triclinic C8H7BrO2Ru [P-1, No. 2], at a pressure of 6 GPa by r2SCAN+rVV10 -> volume 9 Å³/atom; vs experimental value: C8H7BrO2Ru (P-1) at ambient pressure: volume 12.71 Å³/atom (298 K, diffraction)
trigonal InAl3N2P2 [P3m1, No. 156] by HSE06 (remark: doubtful: it includes the strain energy of another functional's geometry) -> energy of formation -0.5 eV/atom
Ti3Re4Si [Pmmm] by PET-OMat-S (machine-learned potential) -> bulk modulus 236 GPa
tetragonal iron(III) antimonate [I41/a, No. 88], at a pressure of 6 GPa by r2SCAN+rVV10 -> volume 10 Å³/atom
monoclinic arsenic monosulfide [C2/c, No. 15], at a pressure of 1.5 GPa by rev-vdW-DF2 -> volume 23 Å³/atom; vs experimental value: AsS (C2/c) at ambient pressure: volume 25.07 Å³/atom (diffraction)
hexagonal gallium(II) sulfide, [11-20] axis strained uniaxially by +0.75% by optB88-vdW -> computed smallest direct gap 1.654 eV; vs experimental value: unstrained GaS (P63/mmc): smallest direct gap 3.05 eV
pyrochlore lanthanum stannate, [110] axis strained uniaxially by +1.5% by r2SCAN -> energy relative to the unstrained cell 2.027 meV/atom, uniaxial stress, positive in tension 3.271 GPa
rhombohedral MgPt4Ga3 [R-3m, No. 166], at a pressure of 8 GPa by optPBE-vdW -> density of states within about 0.2 eV of the Fermi level 0.288 states/eV per atom
tetragonal LaAgTiO4 [P4/nmm, No. 129], at a pressure of 6 GPa by PBEsol -> hole mass (harmonic mean over directions) 1.128 m_e
Mg2NiAl [P63/mmc], +0.75% uniaxial strain along [1-100] by HSE06 -> density of states within about 0.2 eV of the Fermi level 0.262 states/eV per atom, energy relative to the unstrained cell 0.136 meV/atom, uniaxial stress, positive in tension 0.613 GPa
monoclinic AgAuIn3 [P2/m, No. 10] by r2SCAN -> computed band gap 0.0 eV
orthorhombic MnRhNiGa [Pmmm, No. 47] by HSE06 (remark: doubtful: it includes the strain energy of another functional's geometry) -> energy of formation -0.6 eV/atom
monoclinic Nb2CrMn3Ir6 [C2/m, No. 12] by PBEsol (remark: doubtful) -> density of states within about 0.4 eV of the Fermi level 0.738 states/eV per atom, spin polarisation near the Fermi level -25.16 %, largest spin moment on one atom 2.212 μB
monoclinic Mg2Ge2Sb3P [C2, No. 5] by PBEsol -> energy of formation -0.1 eV/atom
tetragonal Zr3Ni4Sb2As2 [I-42m, No. 121] by B1WC -> computed band gap 1.0 eV
tetragonal ScCu2O4 [I41/a, No. 88] by PBEsol -> net moment 0.1 μB/atom
Fe6Co2MnNi [P4mm] by HSE06 (remark: doubtful: the cell isn't fully relaxed) -> volume 12 Å³/atom
monoclinic ZrPt2Se6 [C2/m, No. 12], (001) plane strained biaxially by +2.4% by LDA -> computed band gap 0.3 eV
NaVO2 [P2/c] by PBEsol -> energy of formation -2.1 eV/atom
tetragonal MnCu5As [P4/mmm, No. 123], at a pressure of 10 GPa by PBEsol+DMFT -> largest lasting moment of a d shell in the paramagnet 3.553 μB, largest instantaneous moment of a d shell 3.675 μB
trigonal LaOsSbO6 [P312, No. 149] by vdW-DF-cx -> volume 14 Å³/atom
delta-Gd6UO12 by MACE-MPA-0 (machine-learned potential) -> lowest optical phonon at the zone centre (negative if imaginary) 80.62 cm⁻¹
monoclinic Zn2In2As2SeS [Pm, No. 6], +3.38% [100]/[010] shear strain by PBE0 -> onset of strong absorption (10 per μm) 3.200 eV, reflectance at 589 nm 24.16 %, refractive index at 589 nm 2.929, extinction coefficient at 589 nm 0.104, refractive index at 193 nm 2.509, extinction coefficient at 193 nm 2.519
rhombohedral Co2AgGe4 [R-3m, No. 166] by r2SCAN -> volume 16 Å³/atom
hexagonal YHCl2 [P63/mmc, No. 194], [1-100] axis strained uniaxially by +0.5% by rVV10 -> hole mass (harmonic mean over directions) 1.528 m_e, energy relative to the unstrained cell 0.154 meV/atom, uniaxial stress, positive in tension 0.501 GPa
cubic Rb2ScRuO6 [Fm-3m, No. 225], using the K2ScRuO6 cell parameters by LDA (VWN) -> computed band gap 0.0 eV
triclinic Sn4SiCGe4 [P1, No. 1], at a pressure of 2 GPa by PBEsol -> volume 23 Å³/atom
monoclinic Cu2SiS3 [Cc, No. 9] by HSE06 -> shortest distance from S to its first shell of neighbours 2.089 Å, longest distance from S to its first shell of neighbours 2.386 Å
Sn2Te3 [R-3m], +1.5% biaxial strain in the (0001) plane by rVV10 -> strain normal to the (0001) plane -2.313 %
cubic Hf3Fe [Pm-3n, No. 223] by AM05 (remark: not the ground state) -> net moment 0.2 μB/atom
tetragonal aluminum orthovanadate [I41/amd, No. 141] by vdW-DF-C09 (remark: doubtful: it includes the strain energy of another functional's geometry) -> energy of formation -2.8 eV/atom
tetragonal cadmium metatantalate [P42/mnm, No. 136] by HSE06 -> energy of formation -2.6 eV/atom